Simulation summary

With PET-OMAD-S+D3(BJ) (machine-learned potential), we obtain for wurtzite AlAs (P63mc) a frequency of the lowest Γ-point optical mode (negative values denote imaginary frequencies) of 54.11 cm⁻¹. With optB88-vdW, we obtain for MnPtCo2 (P4mm) (remark: doubtful: it includes the strain energy of another functional's geometry) a formation energy per atom of -0.02 eV per atom. With GGA-PBEsol, we obtain for InAlP2 (P3m1) (remark: doubtful: it includes the strain energy of another functional's geometry) a formation energy per atom of -0.37 eV per atom. With GGA-PBE, we obtain for NdGa (Cmcm) ((010) plane strained biaxially by +2%) a volume per atom of 27.5 Å³ per atom. Experimentally, unstrained NdGa (Cmcm) has a volume of 26.04 Å³/atom (diffraction). Calculations on TaNbSe3 (P2_1/m) with r²SCAN+rVV10 yield a computed energy band gap of 0.00 eV. Calculations on NbMoCN (C2) ((001) plane strained biaxially by -1%) with SevenNet-0 (machine-learned potential) yield a volume per atom of 10.9 Å³ per atom. Calculations on NaCl-type RbBr (-1% strain applied along the [001] axis) with GGA-PBEsol yield a volume per atom of 40.1 Å³ per atom. Experimentally, unstrained RbBr (Fm-3m) has a volume of 40.65 Å³/atom (diffraction). With SevenNet-l3i5 (machine-learned potential), we obtain for NiAg (R-3m) a bulk elastic modulus of 133 GPa. Calculations on Ta4Co6AgCu (Cm) with GGA-PBE yield a near-Fermi-level density of states (DOS, window half-width ≈ 0.4 eV) of 1.253 states/eV per atom. Calculations on Zr2SiN4 (Pm) with SevenNet-l3i5+D3(BJ) (machine-learned potential) (remark: doubtful: it relaxed to a cell whose proportions differ from the given one's by over 8%) yield a bulk elastic modulus of 85 GPa. With r²SCAN, we obtain for Cd2Ru2O7 (Fd-3m) (remark: doubtful: it includes the strain energy of another functional's geometry) a formation energy per atom of -1.18 eV per atom. With r²SCAN+rVV10, we obtain for 1T-HfSe2 (P-3m1) (-1.5% biaxial strain in the (0001) plane) (remark: without LO-TO splitting) a highest phonon wavenumber at q = 0 (without LO–TO splitting) of 230 cm⁻¹. Calculations on CdZnTe2 (P3m1) (+0.75% biaxial strain in the (0001) plane) with PBEsol+D3 yield an average electron effective mass of 0.09 m0. Calculations on Fe5Co (P-3m1) with GGA-PBE yield a near-Fermi-level density of states (DOS, window half-width ≈ 0.2 eV) of 1.409 states/eV per atom, a degree of spin polarisation around EF of 9.53 % and a largest on-site spin moment of 2.178 μB. Calculations on In2GaAlN4 (Fmm2) with GGA-PBE yield a theoretical density of 5.902 g/cc, a mean NN distance of 1.986 Å, an a-axis lattice constant of 6.726 Å, a length of lattice vector b of 13.52 Å, a cell parameter along the c axis of 9.463 Å and a N-site bond length averaged over the 4 nearest neighbours of 2.065 Å. Calculations on CaMg5SnGeO2 (Amm2) with r²SCAN yield a formation energy per atom of -1.25 eV per atom.